DFT results

| Crystal | Symmetry | Case | expt. | Functional | Remark | Volume [Å³ per atom] |
|---|---|---|---|---|---|---|
| CuSnO₂ | P4mm | - | - | PBE+D3(BJ) | - | 15.1 |
| niccolite (nickel arsenide) | - | 2.5 GPa | NiAs (P63/mmc) at ambient pressure: volume 14.07 Å³/atom (diffraction) | PBEsol | - | 13.7 |
| HfZr₄CN₄ | R3̄m | ε_biax = +2% in the (112̄0) plane | - | MACE-MPA-0 (machine-learned potential) | - | 12.6 |
| neodymium oxyselenide | P3̄m1 | - | volume 19.12 Å³/atom (diffraction) | r2SCAN+D3(BJ) | - | 19.0 |
| double perovskite LiLa₂RuO₆ | - | - | volume 12.20 Å³/atom (diffraction) | MACE-MPA-0 (machine-learned potential) | not the ground state | 12.6 |
| V₂AlO₄ | I4₁/amd | - | V2AlO4 (Fd-3m): volume 9.82 Å³/atom (diffraction) | SevenNet-l3i5 (machine-learned potential) | - | 10.6 |
| Mg2Zn | P-6m2 | - | - | revPBE | - | 20.0 |
| GeSb₂SeTe₃ | Cm | ε_biax = -2% in the (010) plane | - | rev-vdW-DF2 | - | 29.0 |